Crystal & Symmetry & Case & Theory & Computed E_g^dir [eV] & experimental value \\
\hline
rutile F2Mg & - & -2.4% (001) biaxial strain & HSE06 hybrid DFT & 9.515 & unstrained F2Mg (P42/mnm): band gap = 12.2 eV \\
BaBr2F2Mg & Cm & at the lattice parameters of BaMgF2Cl2 & RPBE & 4.494 & - \\
GaNbO4 & Cmmm & +1% (001) biaxial strain & DFT (PBEsol) & 1.516 & - \\
AlInN5Y3 & Cm & - & r2SCAN meta-GGA & 2.433 & - \\
AlGaSb2 & R3m & - & PBE+D3(BJ) & 0.339 & - \\
Mo2Se3Te & P3m1 & +1.5% (0001) biaxial strain & DFT-LDA & 0.980 & Mo2Se3Te (alloy, P63/mmc): optical gap = 1.42 eV (1 layer, photoluminescence peak) \\
I2Sr & Fm-3m & - & PBE+D3(BJ) & 3.084 & - \\
rock-salt LiBr & Fm-3m & - & GW (G₀W₀@PBE) & 7.442 & band gap = 7.6 eV (NaCl structure) \\